Calculated properties

| Crystal | Space group | Case | Theory | Result | measured |
|---|---|---|---|---|---|
| (10-10)-oriented anti-NiAs-type NbN surface | - | film 5.0 angstroms in thickness | GGA-PBEsol | density of states within about 0.2 eV of the Fermi energy 0.610 states/eV per atom | - |
| Ag-Co-Sn compound Ag2CoSn | F-43m | (110) surface, film 6.7 angstroms in thickness | GGA-PBEsol | surface formation energy 0.99 J/m2 | - |
| TiWTa2Ge4Si4 | C222 | - | r²SCAN | enthalpy of formation -0.22 eV/atom | - |
| Rb2SnClI5 | I4mm | - | GGA-PBEsol | average volume per atom 40.4 Å³ per atom | - |
| (10-10)-oriented wurtzite AlN surface | P63mc | film 10.8 angstroms in thickness | revTPSS | valence band maximum below the vacuum level 5.61 eV | AlN (P63mc): ionisation energy = 9.5 eV (air-exposed epitaxial film, unchanged after sputter and anneal, synchrotron ARUPS) |
| rhombohedral Sb | R-3m | neutral H interstitial, 32-atom cell, from the pure elements | PET-OMat-S (machine-learned potential) | formation energy E_f 0.95 eV | - |
| L21 Ru2FeSn | - | neutral ruthenium vacancy (V_Ru), calculated in a cell of 32 atoms | GGA-PBEsol | density of states within about 0.4 eV of the Fermi energy 0.751 states/eV per atom; spin polarization near EF 20.22 %; net spin magnetisation per cell 31.41 Bohr magnetons; maximum atom-resolved spin moment 2.995 Bohr magnetons | - |
| CdPtF6 | R-3 | neutral Pt interstitial, 32-atom cell, from the pure elements | GGA-PBE | formation energy E_f 2.96 eV | - |
| (001)-oriented orthorhombic PtSi surface | - | film 11.9 angstroms in thickness | RPBE | electron work function 4.55 eV | PtSi (Pnma): work function = 5.4 eV (approximate mid-value of reported values) |
| Y3In3Al2N8 (yttrium indium aluminum nitride) | Cm | - | r²SCAN | average volume per atom 12.5 Å³ per atom | - |
| WSSe | P-6m2 | bismuth on the tungsten site (Bi_W) (next to 6 S), site fraction 1/8 | PBE+D3(BJ) | energy of substitution 5.26 eV | - |
| Mo-Pt-Al compound Mo6PtAl | Pm-3 | gold on the platinum site (Au_Pt), site fraction 1/4 | r²SCAN | energy of substitution 1.26 eV | - |
| SiC | P63/mmc | (10-10) surface, 12.4 Å film | GGA-PBEsol | mean nearest-neighbour (NN) spacing 2.000 Å; height difference between the highest and lowest nuclei in the film 11.33 Å; shortest interatomic distance 1.959 Å | - |
| Fe2AlO4 spinel | - | - | GGA-PBEsol | a 8.259 Å | a = 8.31 Å (powder XRD) |
| Sn4SiGe3 | Cm | - | PET-OMat-S (machine-learned potential) | average volume per atom 29.4 Å³ per atom | - |
| ordered Sn0.5Si0.5O2 | C2221 | - | GGA-PBEsol | average volume per atom 16.2 Å³ per atom | - |